| Crystal | Symmetry | Case | Method | Result | expt. |
|---|---|---|---|---|---|
| WC-type tantalum(III) nitride | - | (0001) in-plane biaxial strain of -3% | GGA-PBEsol | unit-cell edge length a 2.838 Å; unit cell dimension c 2.909 Å; mass density 15.95 g cm⁻³; average nearest-neighbor distance 2.191 Å; min. Ta–1NN distance 2.191 Å; maximum first-shell bond length around tantalum 2.191 Å | unstrained TaN (P-6m2): a = 2.94, c = 2.89 Å (single crystal, single-crystal XRD); unstrained TaN (phase not stated): density = 13.8 g/cm³ (given as specific gravity) |
| AlGa5N4P2 | Cm, no. 8 | (001) in-plane biaxial strain of +2% | GGA-PBE | unit-cell edge length a 12.99 Å; unit cell dimension b 3.491 Å; unit cell dimension c 8.065 Å; mass density 4.670 g cm⁻³; average nearest-neighbor distance 2.044 Å; min. Ga–1NN distance 1.962 Å | - |